{"formula": "K2HfH6", "sg": "P-62m", "case": "+1% biaxial strain in the (0001) plane", "xc": "r2SCAN", "computed smallest direct gap [eV]": 4.535}
{"formula": "orthorhombic HgO", "case": "-1% biaxial strain in the (001) plane", "xc": "GW (G0W0@r²SCAN)", "computed smallest direct gap [eV]": 3.080}
{"formula": "CaSeO4", "sg": "I-4", "xc": "HSE06", "computed smallest direct gap [eV]": 6.244}
{"formula": "FrK2F3", "sg": "P-3m1", "case": "+2.4% uniaxial strain along [0001], other dimensions held", "xc": "DD-RSH-CAM", "remark": "doubtful: the differences between the cells may be largely numerical noise or rounding", "computed smallest direct gap [eV]": 10.97}
{"formula": "Y2ScAlS6", "sg": "R3", "xc": "r²SCAN+D3(BJ)", "computed smallest direct gap [eV]": 2.553}
{"formula": "Cu2ZnGeSe3Te", "sg": "Cm", "case": "on the lattice of Cu2CdGeSe3Te", "xc": "LAK", "remark": "doubtful: the gap is so narrow that the bands may be crossed or inverted", "computed smallest direct gap [eV]": 0.078}
{"formula": "LiBiCl6", "sg": "P312", "xc": "vdW-DF3-opt1", "remark": "doubtful: the gap is so narrow that the bands may be crossed or inverted", "computed smallest direct gap [eV]": 0.090}
{"formula": "Mg5S3Se2", "sg": "Cm", "case": "-2.4% biaxial strain in the (001) plane", "xc": "PBEsol", "computed smallest direct gap [eV]": 2.721}
{"formula": "ZnCdSSe", "sg": "Cm", "case": "at 1 GPa", "xc": "evGW@r²SCAN", "computed smallest direct gap [eV]": 2.631, "experimental value": "Cd0.5Zn0.5S0.5Se0.5 (wurtzite, P63mc): band gap = 2.43 eV (film, 300 K, optical transmission)"}
{"formula": "Ba2SiSe5", "sg": "Cm", "xc": "PBEsol", "computed smallest direct gap [eV]": 0.922}
{"formula": "K2TeCl4", "sg": "I4/mmm", "xc": "RS-DDH", "computed smallest direct gap [eV]": 4.530}
{"formula": "Sr2HfS4", "sg": "Pbam", "case": "+1% uniaxial strain along [010]", "xc": "r²SCAN+D3(BJ)", "computed smallest direct gap [eV]": 1.901}
{"formula": "ScAgS2", "sg": "P-42_1m", "xc": "HSE06", "computed smallest direct gap [eV]": 1.709}
{"formula": "Mg2C3", "sg": "C2/m", "case": "+3% biaxial strain in the (100) plane, other dimensions held", "xc": "HISS", "computed smallest direct gap [eV]": 3.103, "strain energy per atom [meV atom⁻¹]": 13.87, "average in-plane stress (σ_xx + σ_yy)/2 (tensile > 0) [GPa]": 6.421}
{"formula": "AgCuCdSiSe4", "sg": "I-4", "case": "+3.6% uniaxial strain along [110], other dimensions held", "xc": "DD-r²SCANH", "computed smallest direct gap [eV]": 1.239}
{"formula": "Sc2AlGaN4", "sg": "C2/m", "case": "+2.4% biaxial strain in the (001) plane, other dimensions held", "xc": "HSE06", "computed smallest direct gap [eV]": 2.705}
{"formula": "CsHHfF6", "sg": "P1", "xc": "WC", "computed smallest direct gap [eV]": 7.261}
{"formula": "NaBiHf2O6", "sg": "R3", "xc": "r2SCAN", "computed smallest direct gap [eV]": 3.771}
{"formula": "Cs2Bi2O5", "sg": "P1", "case": "-2.25% uniaxial strain along [100], other dimensions held", "xc": "GW (G0W0@PBEsol)", "computed smallest direct gap [eV]": 3.263}
{"formula": "Zn5SSe3Te", "sg": "R3m", "xc": "HSE06", "computed smallest direct gap [eV]": 1.357}
{"formula": "HfO2", "sg": "Pca2_1", "case": "-0.5% uniaxial strain along [100]", "xc": "CAM-B3LYP", "computed smallest direct gap [eV]": 9.518, "experimental value": "unstrained HfO2 (phase not stated): smallest direct gap = 5.9 eV"}
{"formula": "delafossite CuGaO2", "sg": "R-3m", "xc": "HSE06", "computed smallest direct gap [eV]": 3.825, "experimental value": "CuGaO2 (Pna21): band gap = 1.47 eV (powder, diffuse reflectance absorption edge)"}
{"formula": "Ga2AlSb3", "sg": "I-4m2", "xc": "GW (G0W0@r²SCAN)", "computed smallest direct gap [eV]": 1.295}
{"formula": "Zn4SSe3", "sg": "I-42m", "case": "+1% uniaxial strain along [001]", "xc": "r2SCAN", "computed smallest direct gap [eV]": 2.015}